DFT results

CuAu-ordered Ga2SbAs (P-4m2)
functional: DFT (r2SCAN)
volume: 26 Å³ per atom

Ti4Ta3VC8 (C2/m, monoclinic)
functional: r2SCAN+rVV10
remark: doubtful: the average over energy may be far from the value at the Fermi level itself, and can even change the other way
density of states within about 0.4 eV of the Fermi level: 0.328 states/eV per atom

elemental sulfur (S) (Pm-3m, cubic)
functional: DFT (r2SCAN)
volume: 17 Å³ per atom
experiment: S (Fddd): volume 25.52 Å³/atom (diffraction)

Cu3AsSe4 (I-42m)
functional: DFT (r2SCAN)
density of states within about 0.2 eV of the Fermi level: 0.342 states/eV per atom

Zn2SnSiO6 (R3, rhombohedral)
functional: DFT-PBE
remark: without LO-TO splitting
top optical phonon: 664 cm⁻¹

ordered Zr0.5Ti0.5O2 (Cmmm, orthorhombic), biaxially strained by -1.6% in the (100) plane
functional: DFT-PBE
energy relative to the unstrained cell: 10.20 meV/atom
mean in-plane stress, positive in tension: -8.511 GPa

fluorite-type lead difluoride
functional: RPBE
static permittivity: 50
experiment: static permittivity 29 (fluorite, single crystal, 298 K)

molybdenum (Mo)
functional: revPBE
volume: 16 Å³ per atom
experiment: volume 15.59 Å³/atom (diffraction)

HfMoNb2N4 (Pmm2, orthorhombic)
functional: DFT-PBE
energy of formation: -1.2 eV per atom

LaYSc2O6 (P-3m1, trigonal), biaxially strained by -1% in the (0001) plane
functional: DFT (r2SCAN)
calculated smallest direct gap: 3.702 eV

CuFeOS (P3m1)
functional: CHGNet 0.3.0 (machine-learned potential)
remark: not the ground state
lowest optical phonon at the zone centre (negative if imaginary): 43.20 cm⁻¹

Pb3GeSSe2Te, sheet
functional: DFT-PBEsol
calculated smallest direct gap: 1.050 eV

VWC2 (Pmm2, orthorhombic), biaxially strained by -4.5% in the (001) plane
functional: DFT (r2SCAN)
lattice constant a: 2.641 Å
lattice constant b: 2.745 Å
lattice constant c: 5.125 Å
density: 11.57 g/cm³
mean distance to the nearest neighbour: 2.097 Å
shortest distance from W to its first shell of neighbours: 2.130 Å

Cs2OsBr6 (Fm-3m, cubic)
functional: DFT (LDA)
volume: 30 Å³ per atom

ordered ZnS0.5Se0.5 (P3m1, trigonal), -2.25% [0001] uniaxial strain, lateral dimensions fixed
functional: DFT-PBE
calculated band gap: 1.5 eV

dinickel germanide (Ni2Ge) (P6_3/mmc, hexagonal), under an applied pressure of 20 GPa
functional: DFT-PBEsol
volume: 11 Å³ per atom

SnCuO2 (P4mm, tetragonal)
functional: PBE+D3(BJ)
density of states within about 0.2 eV of the Fermi level: 0.432 states/eV per atom
mean Fermi velocity: 3.308 10⁵ m/s

Zn4InFeO7 (P6_3/mmc, hexagonal)
functional: PBE+U
largest spin moment on one atom: 4.320 μB

Ta2O5 (Pmmn)
functional: DFT (r2SCAN)
calculated smallest direct gap: 3.265 eV
experiment: Ta2O5 (Amm2): band gap 4.0 eV (powder, diffuse reflectance)

SrVBi2 (I4/mmm, tetragonal)
functional: DFT-PBE
net moment: 0.7 μB per atom

Al4N2PAs (Imm2, orthorhombic)
functional: DFT (LDA)
remark: doubtful
density of states within about 0.2 eV of the Fermi level: 0.024 states/eV per atom

Zr2GeSiO8 (P3, trigonal), -1.5% [11-20] uniaxial strain
functional: DFT-PBEsol
hole mass (harmonic mean over directions): 2.165 m_e
energy relative to the unstrained cell: 0.906 meV/atom
uniaxial stress, positive in tension: -0.685 GPa

Pt2CuAl (P4/mmm, tetragonal), +2.4% [001] uniaxial strain
functional: DFT (LDA)
lowest optical phonon at the zone centre (negative if imaginary): 89.63 cm⁻¹

Zr4CAs4 (I4/mmm, tetragonal), biaxially strained by -1.2% in the (001) plane
functional: DFT-PBEsol
mean in-plane stress, positive in tension: -1.127 GPa